Calculated properties

| formula | symmetry | functional | volume [Å³/atom] | observed |
|---|---|---|---|---|
| η2-AlCu | #12 | EAM (force field) | 13.4 | volume 14.03 Å³/atom (diffraction) |
| Li2ZrMoO6 | R3 | DFT-PBE | 11.0 | - |
| Ge2SSe | P21/m | rVV10 | 23.6 | - |
| Al₂PN | #115 | PET-OMat-S (machine-learned potential) | 15.0 | - |
| ordered In₀.₅Al₀.₅P | #160 | PET-OMAD-S (machine-learned potential) | 22.8 | - |
| Cu2GaAlO4 | P-3m1 | MACE-MPA-0 (machine-learned potential) | 10.9 | - |
| CaNiGeH | #129 | PET-OMat-S (machine-learned potential) | 15.4 | volume 15.56 Å³/atom (diffraction) |
| Ga₂AlNP₂ | #8 | DFT-PBE | 17.3 | - |
| CaSnO₃ (calcium stannate) | #148 | DFT-PBEsol | 13.4 | volume 13.29 Å³/atom (diffraction) |
| BaSrZrSnO₆ | #139 | DFT-PBEsol | 14.0 | - |
| MnFeNi₂ | #99 | DFT-PBE | 11.0 | - |
| clinopyroxene magnesium metagermanate | - | DFT-PBEsol | 10.9 | volume 10.88 Å³/atom (293 K, diffraction) |
| IrCoCdSi | #99 | DFT (LDA) | 13.2 | - |
| tiemannite (mercury selenide) | - | DFT-PBE | 30.8 | volume 28.15 Å³/atom (diffraction) |
| MgZnSnO₄ | #74 | rigid-ion Morse (force field) | 11.4 | - |
| SnPbSi₃Ge₅ | #8 | PET-OMat-S (machine-learned potential) | 25.4 | - |
| In2Ga2AsP3 | Pm | PBE+D3 | 23.9 | - |
| Sc₂O₃ (scandia) | #167 | DFT-PBE | 11.9 | Sc2O3 (Ia-3): volume 11.92 Å³/atom (diffraction) |
| Cd₆S₄TeSe | #21 | Stillinger-Weber (force field) | 26.7 | - |
| orthorhombic Ag₃Sn | - | DFT (LDA) | 17.8 | volume 18.49 Å³/atom (diffraction) |
| Hf₂TiS₆ | #12 | DFT (LDA) | 19.6 | - |
| MgY2 | R32 | DFT-PBE | 29.9 | - |
| Sn2S3Te | R-3m | DFT-PBEsol | 25.5 | - |
| In₂Al₂SiO₈ | #12 | PBE+D3 | 11.2 | - |
| L12 FeNi3 | Pm-3m | EAM (force field) | 10.4 | volume 11.14 Å³/atom (diffraction) |
| CdBiGaS₄ | #5 | DFT-PBEsol | 25.3 | - |
| ordered Zn₀.₅Cd₀.₅In₂O₄ | #216 | DFT-PBE | 13.9 | - |
| ordered CaZr₀.₅Ti₀.₅O₃ | #12 | rigid-ion Morse (force field) | 12.2 | - |
| TiCoNiSi₆ | #107 | PET-OMat-S (machine-learned potential) | 14.2 | - |
| ordered Sc₀.₂₅In₀.₇₅N | #221 | LAK | 12.7 | - |
| Pd₃Pt₅ | #139 | PET-OMat-S (machine-learned potential) | 15.4 | - |
| LaAlO3 | I4/mcm | DFT (LDA) | 10.5 | LaAlO3 (Pm-3m): volume 11.11 Å³/atom (diffraction) |